Calculated properties

[PBE] VW2Si4Ge2 [Cm]: volume per atom = 14.1 Å^3/atom
[r2SCAN] Si₂N₂O [Imm2]: volume per atom = 12.0 Å^3/atom [measured: Si2N2O (Cmc21): volume = 11.76 Å³/atom (diffraction)]
[MACE-MPA-0+D3(BJ) (machine-learned potential)] In6TeSe2S3 [Cm]: volume per atom = 29.5 Å^3/atom
[rev-vdW-DF2] Cu₂AlGaS₄ [I4̄]: volume per atom = 18.9 Å^3/atom